Calculated properties

With DFT-PBEsol, we obtain for MgCd2ZnS4 [P3m1] an elastic stiffness c13 of 46.42 GPa, an elastic stiffness c33 of 105.2 GPa, an elastic stiffness c44 of 16.68 GPa, a Poisson's ratio νH in the Hill approximation of 0.361, a longitudinal wave velocity of the polycrystalline aggregate of 4.705 km/s and a shear sound speed (polycrystalline) of 2.192 km/s.

Calculations on Li2TaSbO6 [R3] with DFT (LDA) yield an elastic stiffness c13 of 103.7 GPa, an elastic stiffness c33 of 299.6 GPa, an elastic stiffness c44 of 128.5 GPa, a Poisson's ratio νH in the Hill approximation of 0.211, a longitudinal wave velocity of the polycrystalline aggregate of 6.604 km/s and a shear sound speed (polycrystalline) of 3.998 km/s.

Calculations on Ga2AlP2As [#156] with DFT-PBEsol yield an elastic stiffness c13 of 39.70 GPa, an elastic stiffness c33 of 162.0 GPa, an elastic stiffness c44 of 41.51 GPa, a Poisson's ratio νH in the Hill approximation of 0.254, a Vickers hardness (empirical model) of 7.151 GPa and a longitudinal wave velocity of the polycrystalline aggregate of 5.998 km/s.

With r²SCAN+D3(BJ), we obtain for GaBP2 [P-4m2] an elastic stiffness c13 of 75.86 GPa, an elastic stiffness c33 of 246.9 GPa, an elastic stiffness c44 of 105.4 GPa, a Poisson's ratio νH in the Hill approximation of 0.209, a Vickers hardness (empirical model) of 13.44 GPa and a longitudinal wave velocity of the polycrystalline aggregate of 7.998 km/s.

Calculations on Cs5RbF6 [#164] with DFT-PBEsol yield an elastic stiffness c13 of 20.56 GPa, an elastic stiffness c33 of 36.84 GPa and an elastic stiffness c44 of 14.64 GPa.

With DFT-PBEsol, we obtain for ordered Cs0.5Rb0.5I [#164] an elastic stiffness c13 of 7.85 GPa, an elastic stiffness c33 of 19.26 GPa and an elastic stiffness c44 of 7.64 GPa.

Calculations on Mg2SnSiO6 [#146] with PBEsol+D3(BJ) yield an elastic stiffness c13 of 81.46 GPa, an elastic stiffness c33 of 265.9 GPa, an elastic stiffness c44 of 88.58 GPa, a Poisson's ratio νH in the Hill approximation of 0.256, a longitudinal wave velocity of the polycrystalline aggregate of 7.918 km/s and a shear sound speed (polycrystalline) of 4.532 km/s.

Calculations on SnSi5C6 [#156] with DFT-PBEsol yield an elastic stiffness c13 of 61.42 GPa, an elastic stiffness c33 of 498.7 GPa and an elastic stiffness c44 of 131.4 GPa.

Calculations on In2SbI [#186] with PBE+D3(BJ) yield an elastic stiffness c13 of 8.29 GPa, an elastic stiffness c33 of 24.13 GPa, an elastic stiffness c44 of 2.98 GPa and a Poisson's ratio νH in the Hill approximation of 0.335.

Calculations on Sb2Te2ClI [#156] with PBE+D3(BJ) yield an elastic stiffness c13 of 13.78 GPa, an elastic stiffness c33 of 30.11 GPa, an elastic stiffness c44 of 12.30 GPa and a Poisson's ratio νH in the Hill approximation of 0.259.

With DFT-PBEsol, we obtain for CNb2 [P-3m1] an elastic stiffness c13 of 129.3 GPa, an elastic stiffness c33 of 429.3 GPa, an elastic stiffness c44 of 33.38 GPa, a free-carrier plasma energy averaged over all directions of 3.208 eV, a basal-plane Drude plasma energy ħω_p of 3.208 eV and a mean ρ0 × λ over crystal directions of 18.96 10⁻¹⁶ Ω m².

With DFT-PBEsol, we obtain for ordered In0.5Al0.5P [#156] an elastic stiffness c13 of 40.73 GPa, an elastic stiffness c33 of 153.1 GPa, an elastic stiffness c44 of 30.19 GPa, a Poisson's ratio νH in the Hill approximation of 0.290, a Vickers hardness (empirical model) of 5.582 GPa and a longitudinal wave velocity of the polycrystalline aggregate of 5.803 km/s.

With DFT-r2SCAN, we obtain for δ′-NbN [#194] an elastic stiffness c13 of 163.6 GPa, an elastic stiffness c33 of 669.2 GPa, an elastic stiffness c44 of 210.6 GPa, a Poisson's ratio νH in the Hill approximation of 0.237, a longitudinal wave velocity of the polycrystalline aggregate of 8.610 km/s and a shear sound speed (polycrystalline) of 5.055 km/s. In the lab, NbN (hexagonal epsilon-NbN, P63/mmc) shows a Poisson's ratio of 0.272 (ceramic, 300 K, ultrasonic interferometry), a longitudinal speed of sound of 8.77 km/s (ceramic, 300 K, ultrasonic interferometry) and a transverse speed of sound of 4.91 km/s (ceramic, 300 K, ultrasonic interferometry).

With DFT-PBEsol, we obtain for AlB2-type YB2 an elastic stiffness c13 of 87.19 GPa, an elastic stiffness c33 of 349.3 GPa, an elastic stiffness c44 of 172.5 GPa, a free-carrier plasma energy averaged over all directions of 5.282 eV, a basal-plane Drude plasma energy ħω_p of 5.498 eV and a ħω_p,c of 4.822 eV.

Calculations on RbLuAsI [R3m] with DFT-PBEsol yield an elastic stiffness c13 of 15.68 GPa, an elastic stiffness c33 of 48.22 GPa, an elastic stiffness c44 of 14.88 GPa, a Poisson's ratio νH in the Hill approximation of 0.262, a longitudinal wave velocity of the polycrystalline aggregate of 2.947 km/s and a shear sound speed (polycrystalline) of 1.674 km/s.

Calculations on MoB2 [#191] (on the lattice of VB2) with DFT-PBEsol yield an elastic stiffness c13 of 401.9 GPa, an elastic stiffness c33 of 720.9 GPa, an elastic stiffness c44 of 276.8 GPa, a Poisson's ratio νH in the Hill approximation of 0.297, a longitudinal wave velocity of the polycrystalline aggregate of 9.865 km/s and a shear sound speed (polycrystalline) of 5.305 km/s.

With DFT-PBE, we obtain for KTlCl2 [#164] an elastic stiffness c13 of 12.74 GPa, an elastic stiffness c33 of 34.47 GPa and an elastic stiffness c44 of 9.54 GPa.

Calculations on ordered AlP0.5As0.5 [#160] with DFT (LDA) yield an elastic stiffness c13 of 43.76 GPa, an elastic stiffness c33 of 158.8 GPa and an elastic stiffness c44 of 38.61 GPa.

Calculations on Hg2HfSe4 [#82] with RPBE yield an elastic stiffness c13 of 11.78 GPa, an elastic stiffness c33 of 22.76 GPa, an elastic stiffness c44 of 10.67 GPa, a Poisson's ratio νH in the Hill approximation of 0.270, a longitudinal wave velocity of the polycrystalline aggregate of 2.131 km/s and a shear sound speed (polycrystalline) of 1.196 km/s.

With DFT-PBEsol, we obtain for ScAlP2 [#123] an elastic stiffness c13 of 44.93 GPa, an elastic stiffness c33 of 197.5 GPa, an elastic stiffness c44 of 35.10 GPa, a Poisson's ratio νH in the Hill approximation of 0.263, a longitudinal wave velocity of the polycrystalline aggregate of 7.423 km/s and a shear sound speed (polycrystalline) of 4.211 km/s.

With DFT-PBE, we obtain for Be2Cd2SeTe3 [#160] an elastic stiffness c13 of 28.27 GPa, an elastic stiffness c33 of 99.55 GPa, an elastic stiffness c44 of 19.44 GPa, a Poisson's ratio νH in the Hill approximation of 0.293, a longitudinal wave velocity of the polycrystalline aggregate of 3.752 km/s and a shear sound speed (polycrystalline) of 2.031 km/s.

With PBE+D3(BJ), we obtain for Al2SeS [P-6m2] an elastic stiffness c13 of 9.58 GPa, an elastic stiffness c33 of 36.55 GPa and an elastic stiffness c44 of 9.23 GPa.

Calculations on SbPbPO6 [#149] with DFT-PBE yield an elastic stiffness c13 of 52.58 GPa, an elastic stiffness c33 of 126.8 GPa, an elastic stiffness c44 of 38.64 GPa, a Poisson's ratio νH in the Hill approximation of 0.298, a longitudinal wave velocity of the polycrystalline aggregate of 5.316 km/s and a shear sound speed (polycrystalline) of 2.850 km/s.

With r²SCAN+rVV10, we obtain for beta-InSe an elastic stiffness c13 of 11.93 GPa, an elastic stiffness c33 of 34.79 GPa and an elastic stiffness c44 of 8.97 GPa.

With DFT-r2SCAN, we obtain for omega-phase Ti an elastic stiffness c13 of 54.20 GPa, an elastic stiffness c33 of 273.8 GPa, an elastic stiffness c44 of 65.00 GPa, a Poisson's ratio νH in the Hill approximation of 0.253, a longitudinal wave velocity of the polycrystalline aggregate of 6.792 km/s and a shear sound speed (polycrystalline) of 3.904 km/s. In the lab, it shows a C13 of 60.8 GPa (300 K, measured polycrystal stiffness), a C33 of 228.4 GPa (300 K, measured polycrystal stiffness) and a C44 of 70.5 GPa (300 K, measured polycrystal stiffness). In the lab, Ti (P63/mmc) shows a longitudinal speed of sound of 6070 m/s (298 K) and a transverse speed of sound of 3.12 km/s. In the lab, Ti (hcp, P63/mmc) shows a Poisson's ratio of 0.34.

Calculations on hcp Co [#194] with AM05 yield an elastic stiffness c13 of 129.1 GPa, an elastic stiffness c33 of 475.2 GPa, an elastic stiffness c44 of 113.4 GPa, a highest spin moment of any atom of 1.548 μ_B, a Poisson's ratio νH in the Hill approximation of 0.285 and a longitudinal wave velocity of the polycrystalline aggregate of 6.559 km/s. In the lab, Co (P63/mmc) shows a C13 of 103 GPa (hcp), a C33 of 358 GPa (hexagonal, 298 K), a C44 of 75.5 GPa (hcp, single crystal), an ordered moment of 1.71 μB (powder, for Co), a Poisson's ratio of 0.32 (α (hexagonal)) and a longitudinal speed of sound of 5730 m/s (hcp, 293 K).

Calculations on Zr2CB [#123] with DFT-r2SCAN yield an elastic stiffness c13 of 90.94 GPa, an elastic stiffness c33 of 400.0 GPa, an elastic stiffness c44 of 109.5 GPa, a Poisson's ratio νH in the Hill approximation of 0.235, a longitudinal wave velocity of the polycrystalline aggregate of 7.636 km/s and a shear sound speed (polycrystalline) of 4.493 km/s.

With GFN1-xTB (tight binding), we obtain for ordered Ge0.1Si0.9 [#82] an elastic stiffness c13 of 59.99 GPa, an elastic stiffness c33 of 126.6 GPa, an elastic stiffness c44 of 56.02 GPa, a Poisson's ratio νH in the Hill approximation of 0.267, a Vickers hardness (empirical model) of 6.865 GPa and a longitudinal wave velocity of the polycrystalline aggregate of 7.666 km/s.

Calculations on SiSSe [#156] with PBE+D3(BJ) yield an elastic stiffness c13 of 9.04 GPa, an elastic stiffness c33 of 37.79 GPa, an elastic stiffness c44 of 12.25 GPa and a Poisson's ratio νH in the Hill approximation of 0.213.

Calculations on TaRhCo2 [#123] with DFT-PBEsol yield an elastic stiffness c13 of 197.8 GPa, an elastic stiffness c33 of 416.2 GPa, an elastic stiffness c44 of 195.2 GPa, a free-carrier plasma energy averaged over all directions of 4.638 eV, a basal-plane Drude plasma energy ħω_p of 4.573 eV and a ħω_p,c of 4.764 eV.

With DFT-PBEsol, we obtain for HfSi4C5 [#82] an elastic stiffness c13 of 151.5 GPa, an elastic stiffness c33 of 316.2 GPa, an elastic stiffness c44 of 132.8 GPa, a Poisson's ratio νH in the Hill approximation of 0.277, a longitudinal wave velocity of the polycrystalline aggregate of 8.156 km/s and a shear sound speed (polycrystalline) of 4.528 km/s.

Calculations on Ga7P5As2 [#160] with DFT-PBE yield an elastic stiffness c13 of 31.42 GPa, an elastic stiffness c33 of 153.5 GPa, an elastic stiffness c44 of 42.70 GPa, a Poisson's ratio νH in the Hill approximation of 0.227, a Vickers hardness (empirical model) of 7.251 GPa and a longitudinal wave velocity of the polycrystalline aggregate of 5.592 km/s.